Simulation summary

We ran r2SCAN+D4 on monoclinic Hg7Br4 in P2/m and found that its enthalpy of formation is -0.3 eV atom⁻¹. When tetragonal Sc4Pb2C in I4/mmm is calculated with r2SCAN meta-GGA, the enthalpy of formation is -0.8 eV atom⁻¹. We ran r2SCAN meta-GGA on KLiCa2(PO4)2 in P-3 and found that its enthalpy of formation is -2.9 eV atom⁻¹. We ran r2SCAN meta-GGA on orthorhombic TbNi2CuSi6 in Cmcm and found that its enthalpy of formation is -0.4 eV atom⁻¹. When hexagonal BaSrNH in P63mc is calculated with r2SCAN+rVV10, the enthalpy of formation is -0.8 eV atom⁻¹. We ran r2SCAN meta-GGA on tetragonal Ca3In10Sb2Te in P4/mmm and found that its enthalpy of formation is -0.5 eV atom⁻¹. We ran r2SCAN meta-GGA on rhombohedral La2Cu3Hg6Cd8 in R-3m and found that its enthalpy of formation is -0.2 eV atom⁻¹. We ran r2SCAN meta-GGA on In2Ga3 in I4mm and found that its enthalpy of formation is 0.1 eV atom⁻¹. When L21 Co2MnSn is calculated with DFT (PBE), the enthalpy of formation is -0.1 eV atom⁻¹. Measurements on it find a formation enthalpy of -62.5 kJ/mol (give or take 0.029, at 298 K, by direct synthesis calorimetry). When tetragonal Li2NiH5 in P4/mmm is calculated with DFT (PBEsol), the enthalpy of formation is -0.3 eV atom⁻¹. When rhombohedral AuInS2 in R-3m is calculated with r2SCAN+rVV10, the enthalpy of formation is -0.5 eV atom⁻¹. We ran r2SCAN meta-GGA on SrPdAl2 in Cmcm and found that its enthalpy of formation is -0.7 eV atom⁻¹.